Calculated properties

[HSE06+D3(BJ)] InGa5Te3Se3 (space group Cm, #8), ε_biax = +0.5% in the (001) plane: computed energy band gap = 1.69 eV
[DFT-PBEsol] YSc6InN8 (space group C2/m), +3% biaxial strain in the (001) plane, other dimensions held: CBM effective mass = 0.27 m_0
[PET-OMat-S (machine-learned potential)] KIn2GaI4 (space group P2/m, #10): shear modulus (VRH average) = 5.92 GPa, Hill Young's modulus EH = 15.50 GPa, Poisson's ratio (Voigt–Reuss–Hill average) = 0.309, longitudinal sound velocity vl (polycrystalline) = 2.284 km s⁻¹, speed of sound (shear waves, polycrystal) = 1.201 km s⁻¹, Debye temperature ΘD from the average sound velocity = 114.3 K
[DFT-PBEsol] Mg6O5Se (space group C2/m): average electronic part of the relative permittivity = 3.895, long-wavelength index of refraction (isotropic average) = 1.974
[DFT-r2SCAN] TiMoCo6 (space group I4/mmm, #139): N(E) within ~0.4 eV of EF = 0.879 states/eV per atom
[MGGAC] CSe2 (space group Pnma, #62) (remark: doubtful): CBM effective mass = 1.51 m_0
[r²SCAN+rVV10] TlPb2F5 (space group I4/mmm, #139): ΔHf = -2.39 eV/atom
[PET-OMat-S (machine-learned potential)] ordered Mg0.25Cd0.5Hg0.25S0.25Te0.75 (space group Pm, #6): bulk modulus B0 = 36 GPa
[r²SCAN+rVV10] GeSb4S7 (space group P-3m1, #164), ε_biax = +1.5% in the (0001) plane: hole effective mass mh* harmonically averaged over directions = 0.399 m_0, E_strain = 3.681 meV per atom, direction-averaged in-plane stress σip (positive for tension) = 1.697 GPa
[rVV10] C4H10Se (space group P21, #4), pressurized to 2 GPa: computed lowest direct band-gap energy E_dir = 3.213 eV
[SCAN+rVV10] Fe2Pt3Pd2 (space group C2/m, #12), moments aligned in the same direction: magnetic moment per atom = 1.11 μB/atom
[DFT (LDA)] SrCu2PbSb2 (space group P-3m1, #164): min. optical phonon freq. at Γ (imag. as negative) = 49.13 cm-1
[HLE17] BeGa2Te4 (space group I-4): hole effective mass mh* harmonically averaged over directions = 0.328 m_0
[DFT-r2SCAN] Nb2PbO6 (space group C2/c): volume = 13.2 A^3/atom [expt.: Nb2PbO6 (R3m): volume = 13.62 Å³/atom (diffraction)]
[DFT-HSE06] V3Ag2 (space group I4/mmm, #139), with the lattice vectors of Ti3Ag2: N(E) within ~0.2 eV of EF = 0.512 states/eV per atom, shear modulus (VRH average) = 30.83 GPa, Hill Young's modulus EH = 76.82 GPa, elastic constant C11 = 127.9 GPa, elastic constant C12 = 8.90 GPa, elastic constant C13 = 31.87 GPa
[DFT-PBEsol] WMo2NbO8 (space group P2/m): N(E) within ~0.4 eV of EF = 0.423 states/eV per atom
[PBEsol+SOC] ordered PtCoGe0.5Si1.5 (space group Pm, #6), under +5.4% shear between [001] and [010]: N(E) within ~0.2 eV of EF = 0.254 states/eV per atom
[DFT-r2SCAN] Sc2GeTe4 (space group Fd-3m, #227): CBM effective mass = 0.40 m_0
[RPA@PBEsol] VFe2Al (space group P4/mmm) (remark: doubtful: it includes the strain energy of another functional's geometry): ΔHf = -0.31 eV/atom
[DFT-PBEsol] CdFeIr2 (space group Fm-3m, #225): volume = 14.7 A^3/atom
[DFT-HSE06] CuGa2Te4 (space group C2, #5): N(E) within ~0.4 eV of EF = 0.462 states/eV per atom
[DFT-r2SCAN] IrPtRh4Ni2Al8 (space group Imm2), -1.5% uniaxial strain along [001]: volume = 13.0 A^3/atom
[GFN1-xTB (tight binding)] Ti5C4N (space group Immm), +0.75% biaxial strain in the (010) plane: E_strain = 1.746 meV per atom, direction-averaged in-plane stress σip (positive for tension) = 3.460 GPa
[DFT-HSE06] BaSr3O3 (space group Imm2, #44), ε_biax = -1% in the (001) plane: longest center-to-vertex distance in the Sr coordination polyhedron = 2.467 Å